DFT results

According to rev-vdW-DF2, a (001)-oriented Rh2Si surface (Pnma, no. 62) (outer planes as cut: Rh/Rh/Si/Rh at depths of 0.0/0.8/1.5/1.7 Å, axes: 5.5 × 3.9 × 7.4 Å) (remark: not checked against measurements) has a WF of 4.97 eV.
According to PBEsol, Mo(110) with 25% of its top-layer atoms replaced by Co (remark: the added element's arrangement is assumed) has a WF of 4.54 eV.
According to PBEsol, (0001) cleavage through a layer of substitutional Te on Co sites in Co (cobalt) (P6_3/mmc, no. 194) (4.78 Te atoms/nm² (1 per 4 primitive surface cells), charge-neutral supercell, cleaved between atomic layers 1.98 Å apart, Te on the relaxed cleavage surface) has a WF (of the face with Te) of 4.40 eV.
At the RPBE//rev-vdW-DF2 level, the (102) face of MoSi2 (molybdenum disilicide) (I4/mmm, no. 139) (outer planes as cut: Si/Mo/Si/Si at depths of 0.0/0.4/0.9/1.2 Å, axes: 3.2 × 3.2 × 7.9 Å) (remark: not checked against measurements) shows a WF of 4.59 eV. When MoSi2 (I4/mmm) is measured, the work function is 4.5 eV.
According to r2SCAN+rVV10, W(110) with Zn in a quarter of its top layer (remark: the added element's arrangement is assumed) has a WF of 4.83 eV.
At the RPBE//rev-vdW-DF2 level, the (101) face of TiSi (titanium monosilicide) (Pnma, no. 62) (outer planes as cut: Si/TiSi/Ti/Ti at depths of 0.0/0.4/1.4/1.8 Å, axes: 6.5 × 3.6 × 5.0 Å) (remark: not checked against measurements) shows a WF of 4.55 eV.
According to RPBE//rev-vdW-DF2, the (20-21) surface of VSi2 (P6222) (outer planes as cut: VSi2/V/Si2/Si at depths of 0.0/0.6/0.7/1.2 Å) (remark: not checked against measurements) has a WF of 4.33 eV. In the lab, VSi2 (P6422) shows a work function of 4.63 eV (photoemission in ultrahigh vacuum).
At the RPBE//rev-vdW-DF2 level, the (110) face of RhAl (rhodium aluminide) (Pm-3m, no. 221) (remark: not checked against measurements) shows a WF of 4.72 eV.
At the r2SCAN+rVV10//rev-vdW-DF2 level, the (100) surface of Al3Sc (Pm-3m) (outer planes as cut: AlSc/Al2/AlSc/Al2 at depths of 0.0/2.0/4.1/6.1 Å) (remark: not checked against measurements) shows a WF of 3.81 eV.
According to RPBE on rescaled PBEsol geometries, the (354) face of Ir (iridium) (Fm-3m, no. 225) (unreconstructed (111) vicinal) (remark: not checked against measurements) has a WF of 5.20 eV. Experiment gives Ir (fcc, Fm-3m) a work function of 5.27 eV (298 K).
At the RPBE//rev-vdW-DF2 level, the (210) face of CoSi (cobalt monosilicide) (P2_13, no. 198) (outer planes as cut: CoSi/CoSi/CoSi/Si at depths of 0.0/1.4/1.6/1.7 Å) (remark: not checked against measurements) shows a WF of 4.28 eV. Experiment gives CoSi (P213) a work function of 4.87 eV (polycrystal).
According to RPBE//rev-vdW-DF2, the (011) face of Ni2Si (dinickel silicide) (Pnma, no. 62) (outer planes as cut: Si2/Ni2/Ni2/Ni2 at depths of 0.0/0.2/1.0/1.4 Å, axes: 5.0 × 3.7 × 7.0 Å) (remark: not checked against measurements) has a WF of 4.67 eV. In the lab, Ni2Si (Pnma) shows a work function of 4.79 eV (polycrystal).
According to RPBE//rev-vdW-DF2, a (001)-oriented AlCu surface (C2/m, no. 12) (outer planes as cut: Al/Al/Al/Cu at depths of 0.0/0.2/0.4/1.7 Å, axes: 12.1 × 4.1 × 6.9 Å) (remark: not checked against measurements) has a WF of 4.35 eV.
At the r2SCAN+rVV10 level, Ru(0001) with 25% of its top-layer atoms replaced by Pd (remark: the added element's arrangement is assumed) shows a WF of 5.09 eV.
According to r2SCAN+rVV10//rev-vdW-DF2, the (10-11) face of Ti5Si3 (pentatitanium trisilicide) (P6_3/mcm, no. 193) (outer planes as cut: Si/Ti/TiSi/Ti at depths of 0.0/0.1/0.4/0.8 Å) (remark: not checked against measurements) has a WF of 3.81 eV. Experiment gives Ti5Si3 (P63/mcm) a work function of 3.71 eV.
At the r2SCAN level, cleavage through a sheet of S on Cu sites in the (111) plane of Cu (Fm-3m) (4.52 S per nm² or 1 per 4 primitive cells of the plane, neutral cell, cut between atomic planes 2.06 Å apart, with S on the relaxed surface after cleaving) shows a WF (of the face with S) of 4.67 eV.